compound & symmetry & measured & functional & remark & net spin moment [Bohr magnetons per atom] \\
\hline
Be3AlN3 (beryllium aluminum nitride) & R-3, #148 & - & DFT-r2SCAN & - & 0.0 \\
β-trilithium vanadate & - & - & r²SCAN+U+rVV10 & - & 0.0 \\
Zr2CsBTe2 & P-3m1, #164 & - & r²SCAN+rVV10 & - & 0.0 \\
ordered YMg0.5Cd1.5AsSe2 & Cm, #8 & - & r²SCAN+rVV10 & - & 0.0 \\
Cs2WO(O2)F4 & Cmc21 & - & r²SCAN+rVV10 & - & 0.0 \\
ordered MgTe0.5S0.5 & Pnma, #62 & - & DFT-r2SCAN & - & 0.0 \\
Mg5Tc2N8 (magnesium technetium nitride) & Pc, #7 & - & DFT-r2SCAN & - & 0.0 \\
Zn4CuS4Br & P213, #198 & - & DFT-r2SCAN & - & 0.0 \\
Cr4BeB4 (chromium beryllium boride) & C2/m, #12 & - & DFT-r2SCAN & - & 0.0 \\
copper aluminum dioxide (CuAlO2) & I-4m2, #119 & - & DFT-HSE06 & - & 0.0 \\
Fe2Pt6Be intermetallic & Fm-3m, #225 & - & DFT-r2SCAN & - & 0.0 \\
InCuSiS4 & I-4, #82 & - & r²SCAN+rVV10 & - & 0.0 \\
PtCaSiO5 & P-1, #2 & - & DFT-r2SCAN & - & 0.0 \\
ordered HfOs2Sn0.5Si0.5 & P4/mmm, #123 & - & DFT-r2SCAN & - & 0.0 \\
Ba2H4O & P21/m, #11 & - & r²SCAN+rVV10 & - & 0.0 \\
Ga3Cu6Zr17Sc2Si25S4 & Amm2, #38 & - & DFT (LDA) & - & 0.0 \\
Sn8Zn8Cu16OTe7Se24 & P1, #1 & - & HSEsol & - & 0.0 \\
CaSn2Sb2 & R-3m & - & r²SCAN+rVV10 & - & 0.0 \\
BaIrIn4 & Pmma & - & DFT-r2SCAN & - & 0.0 \\
VSeS & R3m, #160 & - & DFT-r2SCAN & the magnetic order is undecided & 0.4 \\
InSrGe4N7 & P63mc, #186 & - & DFT-r2SCAN & - & 0.0 \\
TcMo5Ge6Si6 & Cmm2, #35 & - & DFT-r2SCAN & - & 0.0 \\
Co9S4 (cobalt sulfide) & I4/m, #87 & - & DFT-r2SCAN & - & 0.0 \\
Ta3B2 (tantalum boride) & P4/mbm, #127 & - & DFT-r2SCAN & - & 0.0 \\
ordered Ni4In1.5Ga0.5N & P21/m, #11 & - & DFT-r2SCAN & - & 0.0 \\
Li2Mo3S4 & P-1 & - & DFT-r2SCAN & - & 0.0 \\
ScNi4Sn & F-43m & - & DFT-r2SCAN & - & 0.0 \\
Sc2GeO5 & Pnma, #62 & - & DFT-HSE06 & - & 0.0 \\
Cd2O5S & C2/c, #15 & - & DFT-r2SCAN & - & 0.0 \\
TaSeS & R3m, #160 & - & r²SCAN+rVV10 & the magnetic order is undecided & 0.2 \\
Mn2CoSn intermetallic & Imm2, #44 & Mn2CoSn (F-43m): saturation moment per atom = 0.745 μB (polycrystal, 5 K, SQUID) & DFT-r2SCAN & - & 0.0 \\
Tm6YP3S6 & P-31m & - & DFT-r2SCAN & 4f moments left out & 0.0 \\